Simulation summary

1. Fe3Ir8 [C2/m]: PBEsol+SOC net moment 0.63 μB/atom
2. cubic TiAl3, Ni substituting for Al, sublattice concentration 1/24: r²SCAN lattice constant a 3.937 Å, mean distance from the doped site to its 12 nearest neighbours 2.730 Å, change in volume per atom -1.426 %
3. ordered HfTa0.5Nb1.5C3 [P-3m1], neutral C-site vacancy (next to 6 Nb), calculated in a cell of 48 atoms: HSE density of states within about 0.4 eV of the Fermi level 0.248 states/eV per atom
4. Na2PbI4 [Cmmm], Ag substituting for Pb, sublattice concentration 1/4: HSE computed widest gap near the Fermi level 2.939 eV, computed gap between filled and empty levels 0.341 eV, net spin moment of the cell 1 μB, largest spin moment on one atom 0.201 μB
5. VTaCSe2, Br substituting for Se (next to 3 Ta) in a sheet, 25% Br substitution: HSE (remark: doubtful) work function 4.29 eV
6. MnRh5In4 [P4/mmm], (110) facet, 8.9-Å-thick slab: HSE03 work function 4.51 eV
7. BaPtSi3 [I4mm], (100) surface, 8.8 Å film: HSE computed band gap 0.00 eV; vs experiment: bulk BaPtSi3 (I4mm): band gap = 0 eV (a metal, no gap)
8. ordered TiTa0.5Nb0.5C2 [I4/mmm]: MS1 density of states within about 0.4 eV of the Fermi level 0.281 states/eV per atom